Computed values

* triclinic In₄SiGe₃O₁₄ (P1, No. 1): r2SCAN+D3(BJ) (remark: doubtful: the cell isn't fully relaxed) enthalpy of formation -2.03 eV per atom
* orthorhombic CuAsS (Pmn2₁, No. 31), lattice fixed to that of NiAsS: DFT-HSE06 computed E_gap 0.00 eV
* wurtzite zinc telluride (P6₃mc, No. 186), (101̄0) plane strained biaxially by +1.5%: LDA+SOC computed minimum direct band gap 0.546 eV; vs measured: ZnTe (P63mc): band gap = 2.3 eV (nanostructure, micro-photoluminescence of single nanowires at room temperature)
* Sc3In2Al2N7 (R-3m): DFT-PBEsol stiffness matrix element C13 97.69 GPa, stiffness matrix element C33 450.7 GPa, stiffness matrix element C44 131.2 GPa, Poisson's ratio (Hill) 0.231, longitudinal sound velocity v_l (polycrystalline) 8.363 km/s, v_t (polycrystal) 4.948 km/s
* tetragonal ZnCa₄ (I4/mmm, No. 139), lattice fixed to that of Sr₄Zn: DFT-r2SCAN (remark: without LO-TO splitting) highest optical phonon frequency at Γ 122 cm-1
* orthorhombic AlGaB₂As₄ (Amm2, No. 38): Hartree-Fock+SOC mean atomic volume 18.7 Å^3/atom
* orthorhombic NiCaSe₂ (Cmcm, No. 63): HSEsol (remark: without LO-TO splitting) highest optical phonon frequency at Γ 331 cm-1
* triclinic CdZnSi₂P₃As (P1, No. 1): DFT-HSE06 computed E_gap 2.03 eV
* tetragonal Cd₂SnSiBi₄ (I4̄2m, No. 121): DFT-PBEsol (remark: without LO-TO splitting) highest optical phonon frequency at Γ 293 cm-1
* monoclinic Pb₄SSe₂Te (P2/m, No. 10): LDA (VWN) (remark: doubtful: the gap is so narrow that the bands may be crossed or inverted) computed minimum direct band gap 0.138 eV
* CdAlBiTe (Cm): DFT-r2SCAN mean atomic volume 33.6 Å^3/atom
* CaAg2In (Fm-3m), at 3 GPa: DFT (LDA) (remark: without LO-TO splitting) highest optical phonon frequency at Γ 225 cm-1
* triclinic AsSe₃S₂F (P1, No. 1): BEEF-vdW (remark: doubtful: it relaxed to a cell whose proportions differ from the given one's by over 8%) conduction-band effective mass 1.11 m₀
* tetragonal AlCoPtTa (P4mm, No. 99): DFT-PBEsol bulk elastic modulus 230 GPa
* beta-gallium oxide (C2/m, No. 12), -1% [010] uniaxial strain: PBE0 computed minimum direct band gap 4.961 eV; vs measured: unstrained Ga2O3 (β, C2/m): smallest direct gap = 4.9 eV (ARPES)
* rhombohedral AlBN₂ (R3m, No. 160), +1.6% [0001] uniaxial strain: DFT-HSE06 computed minimum direct band gap 5.351 eV
* scheelite-type YVO4 (I41/a): AM05 enthalpy of formation -3.16 eV per atom
* rhombohedral LiAlO₂ (lithium aluminate) (R3̄m, No. 166): DFT-HSE06 D_calc 2.831 g cm⁻³, mean NN distance 1.791 angstrom, lattice constant a 2.861 angstrom, lattice parameter c 16.36 angstrom, avg. distance from Li to its 2 NNs 1.747 angstrom; vs measured: LiAlO2 (γ, P41212): density = 2.55 g/cm³
* tetragonal TiSiS₄ (I4₁/amd, No. 141): DFT-r2SCAN D_calc 2.924 g cm⁻³, mean NN distance 2.182 angstrom, lattice constant a 7.964 angstrom, lattice parameter c 7.315 angstrom, avg. distance from Ti to its 8 NNs 2.564 angstrom
* rhombohedral CuCNTe (R3m, No. 160): vdW-DF-cx mean atomic volume 23.8 Å^3/atom
* rhombohedral RuZrSi₂ (R3̄m, No. 166), lattice fixed to that of ZrCoSi₂: DFT-r2SCAN (remark: without LO-TO splitting) highest optical phonon frequency at Γ 450 cm-1
* cubic SnCoMn₂ (F4̄3m, No. 216), (111) plane strained biaxially by -1%: MACE-MPA-0 (machine-learned potential) strain energy E_s 2.566 meV/atom, average in-plane normal stress (+ tensile, − compressive) -3.045 GPa
* rhombohedral ZnCd₃SeTe₃ (R3m, No. 160): DFT-PBEsol frequency of the lowest Γ-point optical mode (negative values denote imaginary frequencies) 24.03 cm-1, direction-averaged lattice contribution to the thermal conductivity at room temperature 3.705 W m-1 K-1, κ_ph(300 K) perpendicular to the c axis 3.993 W m-1 K-1, orientation-averaged phonon thermal conductivity at room temperature for isotopically pure material 3.754 W m-1 K-1
* hexagonal TiSiC₂ (P6₃mc, No. 186): EV93 computed E_gap 1.14 eV
* rhombohedral ordered InSe₀.₇₅S₀.₂₅ (R3m, No. 160), at 1.5 GPa: r2SCAN+D3(BJ) (remark: without LO-TO splitting) highest optical phonon frequency at Γ 276 cm-1
* rhombohedral nickel carbide: SevenNet-l3i5 (machine-learned potential) frequency of the lowest Γ-point optical mode (negative values denote imaginary frequencies) 121.3 cm-1
* rhombohedral Rb₂CsSbF₆ (R3, No. 146): DFT-HSE06 frequency of the lowest Γ-point optical mode (negative values denote imaginary frequencies) 60.36 cm-1
* monoclinic Pb₆Se₄S (C2, No. 5): DFT-r2SCAN D_calc 7.992 g cm⁻³, mean NN distance 3.003 angstrom, lattice constant a 7.320 angstrom, b lattice parameter 12.84 angstrom, lattice parameter c 7.460 angstrom, β (conventional cell) 109.4 degrees
* HfSH2 (R3m), on the lattice of HfSeH2: HISS frequency of the lowest Γ-point optical mode (negative values denote imaginary frequencies) 244.1 cm-1
* rhombohedral Ag₂LaAl (R3̄m, No. 166): WC enthalpy of formation -0.29 eV per atom
* tetragonal InPd₆Ta (P4/mmm, No. 123): PET-OMat-S (machine-learned potential) Hill shear modulus 74.09 GPa, Hill-averaged Young's modulus 193.6 GPa, stiffness matrix element C11 248.6 GPa, stiffness matrix element C12 127.3 GPa, stiffness matrix element C13 129.7 GPa, stiffness matrix element C33 231.1 GPa
* beta-lead dioxide, (110) plane strained biaxially by +1.5%: SG4 frequency of the lowest Γ-point optical mode (negative values denote imaginary frequencies) 47.50 cm-1